When tetragonal CoFe₆Mn (space group #123) (uniaxially strained by +0.75% along [001]) is calculated with SevenNet-l3i5 (machine-learned potential), the volume is 11.5 Å³/atom. When NbS3-I (space group P-1) is calculated with r2SCAN+D3(BJ), the volume is 19.0 Å³/atom. When orthorhombic GaSe₄V (space group #30) is calculated with PBEsol, the volume is 20.2 Å³/atom. When tetragonal MgPb₂Sc₂ (space group #127) is calculated with SevenNet-l3i5 (machine-learned potential), the volume is 25.2 Å³/atom. We ran PET-OMat-S (machine-learned potential) on tetragonal RhTi₂ (space group #139) (pressurized to 10 GPa) and found that its volume is 14.6 Å³/atom. We ran rVV10 on monoclinic C₁₈H₈N₄O₂ (space group #12) (pressurized to 1 GPa) and found that its volume is 9.1 Å³/atom. When C18H8N4O2 (C2/m) at ambient pressure is measured, the volume is 10.04 Å³/atom (296 K, diffraction). When Mn5Fe2Ni7 (space group P4/mmm) is calculated with HSE06, the volume is 12.8 Å³/atom. We ran MACE-MPA-0 (machine-learned potential) on cubic H₆Mg₂Ru (space group #225) (uniaxially strained by -2% along [111]) and found that its volume is 8.1 Å³/atom. When orthorhombic CoPd₅ (space group #65) (pressurized to 5 GPa) is calculated with PBEsol, the volume is 13.7 Å³/atom. When KCdCO3F (space group P-6m2) is calculated with r²SCAN, the volume is 14.0 Å³/atom. In the lab, it shows a volume of 14.44 Å³/atom (293 K, diffraction). When rhombohedral Al₃HfPd₄ (space group #166) is calculated with PET-OMAD-S (machine-learned potential), the volume is 15.1 Å³/atom. When tetragonal RhSi₂Zn (space group #129) (uniaxially strained by +1.5% along [010]) is calculated with r²SCAN, the volume is 14.6 Å³/atom. We ran PET-OMat-S (machine-learned potential) on MgZn4Se5 (space group I4/mmm) and found that its volume is 19.7 Å³/atom. We ran r²SCAN on orthorhombic AlIn₃P₂Sb₂ (space group #38) and found that its volume is 28.7 Å³/atom. When cassiterite (O₂Sn) (ε_biax = -3% in the (100) plane) is calculated with HSE06, the volume is 11.7 Å³/atom. When unstrained O2Sn (P42/mnm) is measured, the volume is 11.91 Å³/atom (diffraction). We ran HSE06 on monoclinic Al₂SSe₂ (space group #9) (uniaxially strained by +0.5% along [001]) and found that its volume is 24.5 Å³/atom. When monoclinic Mo₃Nb₂Se₁₀ (space group #8) (pressurized to 2 GPa) is calculated with rVV10, the volume is 20.9 Å³/atom. We ran PBEsol on trigonal PbSeTe₂Zn₂ (space group #156) (pressurized to 2 GPa) and found that its volume is 29.2 Å³/atom. We ran r²SCAN on orthorhombic CdCu₄HgSn₂Te₈ (space group #38) (pressurized to 4 GPa) and found that its volume is 28.2 Å³/atom. When FePd8 (space group I4/mmm) is calculated with SevenNet-l3i5 (machine-learned potential), the volume is 14.9 Å³/atom. We ran MACE-MPA-0 (machine-learned potential) on ZnAg3 (space group Pm-3m) and found that its volume is 17.1 Å³/atom. We ran HSE06 on tetragonal Cu₂IrMo₄Rh (space group #123) (ε_biax = -4.5% in the (001) plane) and found that its volume is 13.3 Å³/atom. We ran PBEsol on MnNiGa2 (space group P4/mmm) and found that its volume is 12.3 Å³/atom. We ran PET-OMat-S (machine-learned potential) on trigonal CoMo₂Ni₂Si₄ (space group #156) and found that its volume is 14.1 Å³/atom. We ran PBEsol on cubic FeNi₄Y (space group #216) and found that its volume is 13.0 Å³/atom. We ran PBEsol on tetragonal CuFeGa₂Ir₂Ti₂ (space group #115) (ε_biax = -1.5% in the (001) plane) and found that its volume is 13.4 Å³/atom. We ran r²SCAN on trigonal Ga₂TaZr₃ (space group #164) and found that its volume is 19.1 Å³/atom. We ran PBEsol on RbGdTe2 (space group R-3m) and found that its volume is 36.6 Å³/atom. We ran rSCAN on tetragonal CdPb₄Se₅ (space group #139) (ε_biax = +2% in the (110) plane) and found that its volume is 29.2 Å³/atom. When tetragonal Ca₂CdIr₄Si₃ (space group #115) is calculated with PBEsol, the volume is 17.4 Å³/atom. We ran SG4 on Hf2TiGeO8 (space group Cmmm) and found that its volume is 11.1 Å³/atom. We ran r²SCAN on orthorhombic Co₄GeMn₃ (space group #65) and found that its volume is 11.6 Å³/atom.